[r²SCAN] zirconium gold oxide Zr3AuO (P4/mmm): E_form = -1.41 eV atom⁻¹
[VASP (PBEsol)] AuIn2 (C1) (In richness: 1): percentage of {100} facets = 2.09 %, mean work function ⟨φ⟩ = 4.17 eV, work function variability = 8 meV, average surface stress = 0.143 N/m
[r2SCAN+U] Co3TeO6 (R3): D_calc = 6.15 g/cm³
[r²SCAN] CsRbZnO2 (C2/m): net magnetic moment μ = 0.00 μB/atom
[VASP (PBEsol)] CuInSe2 grown at 950 °C (anion share 0.8, Cu share 0.8) with Zn at a doping level of 10^20.3 cm⁻³: log10 of the p-type carrier density in 1/cm³ = 20.81, acceptor transition level relative to the VBM = 0.0386 eV, supersaturation expressed as a chemical potential difference = -0.302 eV
[r²SCAN] Cs2Pd3Hg4Tl (R-3m): D_calc = 8.94 g/cm³, energy relative to competing phases = -15 meV/atom, cohesive energy = 2.05 eV atom⁻¹, density of states at the Fermi energy = 0.32 per eV per atom
[r²SCAN] K3ThSbO6 (R-3c): E_form = -2.24 eV atom⁻¹
[r²SCAN] KLiY2O4 (R3m): E_form = -3.05 eV atom⁻¹
[DD-RSH-CAM with spin-orbit coupling] BiSCl (P-3m1): calculated electronic band gap = 1.65 eV; vs experimental value: BiSCl (Pnma): band gap 1.89 eV (experimental value quoted from Springer Materials)
[r²SCAN] calcium beryllium hydride Ca2BeH6 (Fm-3m): net magnetic moment μ = 0.00 μB/atom
[r²SCAN] skutterudite NdPt4Ge12 (310): specific surface energy = 1.09 J m⁻²
[HSE06] cesium copper iodide Cs2CuI3 (Cmcm), Ba_Cs defect: HSE06 acceptor ionisation energy of the defect, measured from the top of the valence band = 3.79 eV